Computed values

| Crystal | Symmetry | Functional | Remark | Formation energy from the elements [eV per atom] | observed |
|---|---|---|---|---|---|
| Al2TaRu3 | P4/mmm | DFT-PBE | - | -0.66 | - |
| orthorhombic KNbO$_3$ (potassium niobate) | Amm2, orthorhombic | DFT-PBE | doubtful: it includes the strain energy of another functional's geometry | -2.61 | formation enthalpy -1336 kJ/mol (orthorhombic perovskite, powder, 298 K, oxide melt solution calorimetry with thermochemical cycle) |
| orthorhombic HfZr$_2$GeO$_8$ | Amm2, orthorhombic | LAK | doubtful: it includes the strain energy of another functional's geometry | -3.22 | - |
| monoclinic PbSi$_3$Ge$_4$ | Cm, monoclinic | DFT-PBE | - | 0.16 | - |
| rhombohedral K$_2$TeCl$_3$Br$_3$ | R3m, rhombohedral | DFT (LDA) | doubtful: it includes the strain energy of another functional's geometry | -1.35 | - |
| orthorhombic TiZr$_2$NbSi$_4$ | Pmmm, orthorhombic | DFT-PBEsol | - | -0.56 | - |
| hexagonal GeTe (germanium telluride) | P-6m2, hexagonal | PET-OMAD-S (machine-learned potential) | - | 0.06 | GeTe (R3m): formation enthalpy -33.4 kJ/mol (298 K) |
| GaVTe4 | P2/m | MACE-MPA-0 (machine-learned potential) | doubtful: it includes the strain energy of another functional's geometry | -0.19 | - |